DFT results

| compound | symmetry | case | experiment | theory | remark | work function [eV] |
|---|---|---|---|---|---|---|
| ScAu3 | P6_3/mmc, #194 | (0001) facet, thickness t = 12.0 Å | - | DFT-LDA | - | 4.8 |
| Na3Bi | - | (110) film, about 13 Å thick, with Ag for the outermost Na | - | DFT-LDA | - | 3.7 |
| CoCuGe2 | Pmn2_1, #31 | (100) facet, thickness t = 7.0 Å | - | vdW-DF2 | - | 4.6 |
| Li2RhGa | F-43m, #216 | (110) facet, thickness t = 4.2 Å | - | DFT (PBEsol) | - | 3.4 |
| WC-type NbN | - | (11-20) facet, thickness t = 11.8 Å | NbN (phase not stated): work function 3.92 eV | DFT-LDA | - | 3.9 |
| Ti | - | (0001)-oriented film, roughly 12 Å in thickness, outermost Ti sites occupied by Nb | - | AM05 | - | 3.3 |
| C | Fmmm, #69 | 2D form, layer count 2 | C (graphene, P63/mmc): work function 4.6 eV (monolayer) | r2SCAN+rVV10 | - | 4.3 |
| HfSTe | - | Hf-site vanadium in a sheet, 25% V-doped, at an in-plane biaxial strain of +2% | - | HSEsol | doubtful | 5.8 |
| IrO2 | - | 2D form | - | DFT (r2SCAN) | - | 6.7 |
| 1H-CaAlSi | P-6m2, #187 | (11-20) facet, thickness t = 12.6 Å | - | DFT (r2SCAN) | - | 4.3 |
| rhombohedral Sb | R-3m, #166 | (0001) facet, thickness t = 18.4 Å | Sb (rhombohedral, R-3m): work function 4.55 eV | r2SCAN+D3(BJ) | - | 4.2 |
| Mo | - | (001) facet, thickness t = 6.3 Å | work function 4.4 eV (single crystal, (001) face) | DFT-LDA | - | 4.1 |
| MnVO4 | Cmmm | (100) surface, 6.4 Å film | - | DFT (PBE) | - | 6.3 |
| Cr2PAs | Pmn21 | (100) surface, 7.8 Å film | - | PW91 | doubtful | 4.5 |
| CsSeO4 | I4_1/amd, #141 | (001) facet, thickness t = 14.6 Å | - | DFT (PBEsol) | - | 7.4 |
| TaSn2S3Se3 | Cm, #8 | 2D form, layer count 2 | - | DFT-LDA | doubtful | 5.7 |
| SrRu2As2 | I4/mmm, #139 | (100) facet, thickness t = 4.2 Å | - | DFT (PBEsol) | - | 4.4 |
| GeSiC | C2/m, #12 | (010) facet, thickness t = 6.9 Å | - | DFT-LDA | - | 4.6 |
| CeAgSb2 | P4/nmm, #129 | (100) facet, thickness t = 8.7 Å | - | DFT (r2SCAN) | doubtful | 4.1 |
| PtNiSi2 | - | (010)-oriented film, ≈12-Å-thick layer with the outermost Pt substituted by Co, indices in the ordered crystal's lattice basis | - | DFT (PBE) | - | 4.6 |
| Ta4SeS | P4mm | sheet, 2 layers | - | PBE+D3(BJ) | doubtful | 3.7 |
| TaNbW2Si8 | Cmm2 | (010) surface, 4.0 Å film | - | DFT (PBEsol) | - | 4.4 |
| NiAg2Al5 | Pmm2, #25 | (110) facet, thickness t = 9.3 Å | - | DFT (PBEsol) | - | 4.3 |
| LaAuAl3 | I4mm, #107 | (100) facet, thickness t = 6.6 Å | - | DFT (PBE) | - | 3.9 |